Calculated properties

Formula	Space group	Case	Theory	Result	measured
Hf2Ge	I4/mcm, tetragonal	-	PBEsol	lattice constant a 6.548 Å; lattice constant c 5.241 Å	a = 6.595 Å (polycrystal, powder X-ray diffraction)
YTiSi	P4/nmm, tetragonal	-	PBEsol	lattice constant a 3.992 Å; lattice constant c 7.506 Å	a = 4.029 Å (powder X-ray diffraction)
SnSi7	P3m1, trigonal	gallium-on-silicon substitution (GaSi) (site 1 of 7), 1 in every 28 substituted	PBEsol	lattice constant a 3.907 Å; lattice constant c 13.08 Å; mean distance from the doped site to its 4 nearest neighbours 2.390 Å; change in volume per atom 0.315 %	-
vacancy-ordered double perovskite Rb2SnCl6	Fm-3m, cubic	-	r2SCAN	lattice constant a 10.18 Å	a = 10.14 Å (powder X-ray diffraction)
HfSSe	P3m1, trigonal	gallium-on-hafnium substitution (GaHf), 25% Ga doping, +1% biaxial strain in the (0001) plane	PBE+D3(BJ)	lattice constant a 3.692 Å; lattice constant c 5.803 Å; mean distance from the doped site to its 6 nearest neighbours 2.584 Å; change in volume per atom -1.663 %	-
TiMoTe4	P-6m2, hexagonal	-	rev-vdW-DF2	lattice constant a 3.624 Å; lattice constant c 13.77 Å	-
B20 MnSi	P213, cubic	-	LDA	lattice constant a 4.435 Å; density 6.323 g/cm³; mean distance to the nearest neighbour 2.244 Å; shortest distance between two atoms 2.244 Å	a = 4.56 Å (B20, 298 K), density = 5.85 g/cm³ (cubic, theoretical density)
NiAsSe	P213, cubic	nitrogen-on-selenium substitution (NSe), 1 in every 8 substituted	PBE	lattice constant a 5.812 Å; mean distance from the doped site to its 4 nearest neighbours 2.186 Å; change in volume per atom -3.397 %	-
FeNi6In	P4/mmm, tetragonal	-	PBEsol	lattice constant a 3.599 Å; lattice constant c 7.115 Å	-
AlB3P2Sb2	Cmm2	Se substituting for P, 1 in 8	r2SCAN	lattice constant a 7.392 Å; lattice constant b 7.317 Å; lattice constant c 5.155 Å; mean distance from the doped site to its 4 nearest neighbours 2.470 Å; change in volume per atom 2.224 %	-
Mo4S3Te5	Cm, monoclinic	selenium-on-sulfur substitution (SeS) (site 3 of 3), 1 in every 6 substituted	r2SCAN+rVV10	lattice constant a 28.35 Å; lattice constant b 3.406 Å; lattice constant c 5.887 Å; mean distance from the doped site to its 3 nearest neighbours 2.548 Å; change in volume per atom 0.761 %	-
AgSnSe2	R-3m, rhombohedral	indium-on-tin substitution (InSn), 1 in every 7 substituted	PBE	lattice constant a 4.059 Å; lattice constant c 19.77 Å; mean distance from the doped site to its 6 nearest neighbours 2.847 Å; change in volume per atom -0.435 %	-